{"formula": "InFeGd3", "sg": "Pm-3m", "xc": "DFT-PBEsol", "E_f [eV/atom]": -0.1}
{"formula": "NiPtCo2", "sg": "P4/mmm", "xc": "r2SCAN+rVV10", "net magnetic moment μ [μ_B/atom]": 1.3}
{"formula": "VPdGa", "sg": "P63/mmc", "xc": "DFT-PBEsol", "remark": "not the ground state; doubtful", "density of states N(E) averaged over approximately E_F ± 0.2 eV [states/eV per atom]": 1.034}
{"formula": "alpha-silver aluminate", "case": "+0.75% axial strain in the [11-20] direction", "xc": "DFT-HSE06", "calculated band-gap energy [eV]": 2.9, "experiment": "unstrained AgAlO2 (3-layer polytype, R-3m): band gap 3.2 eV (powder, diffuse reflectance)"}
{"formula": "Al5Mo", "sg": "R32", "xc": "PBEsol+DMFT", "largest long-lived d-shell local moment in the paramagnetic state [Bohr magnetons]": 0.092, "largest equal-time local magnetic moment of any d shell [Bohr magnetons]": 1.722, "quasiparticle mass renormalization": 1.048}
{"formula": "IrW", "sg": "Cmmm", "case": "shear strain of +4.5% between the [001] and [100] directions", "xc": "r2SCAN+rVV10", "density of states N(E) averaged over approximately E_F ± 0.2 eV [states/eV per atom]": 0.703, "average Fermi velocity [10⁵ m/s]": 4.103}
{"formula": "Ni7CoSi2Ge2", "sg": "Pm", "case": "-2% (010) biaxial strain", "xc": "DFT-r2SCAN", "density of states N(E) averaged over approximately E_F ± 0.4 eV [states/eV per atom]": 0.458, "E(ε) − E(0) [meV atom⁻¹]": 7.604, "average in-plane stress (σ_xx + σ_yy)/2 (tensile > 0) [GPa]": -5.723}
{"formula": "LaSO", "sg": "Cmce", "case": "(010) biaxial strain, ε_∥ = -3.6%, ε_⊥ = 0", "xc": "DFT-r2SCAN", "nearest-neighbor distance averaged over all atoms [angstrom]": 2.253, "shortest bond length from S to its first coordination sphere [angstrom]": 2.068, "longest center-to-vertex distance in the S coordination polyhedron [angstrom]": 2.068}
{"formula": "Al3Rh2Mo", "sg": "P4/mmm", "xc": "PET-OMat-S (machine-learned potential)", "E_f [eV/atom]": -0.7}
{"formula": "TaNbSe", "sg": "Imma", "xc": "mTASK", "density of states N(E) averaged over approximately E_F ± 0.4 eV [states/eV per atom]": 0.484}
{"formula": "Ga4Cu2VZr", "sg": "P4mm", "case": "+3% axial strain in the [100] direction", "xc": "DFT (LDA)", "calculated band-gap energy [eV]": 0.0}
{"formula": "Re2SSe3", "sg": "P3m1", "xc": "DFT (LDA)", "remark": "doubtful: it relaxed to a cell whose proportions differ from the given one's by over 8%", "density of states N(E) averaged over approximately E_F ± 0.2 eV [states/eV per atom]": 0.677}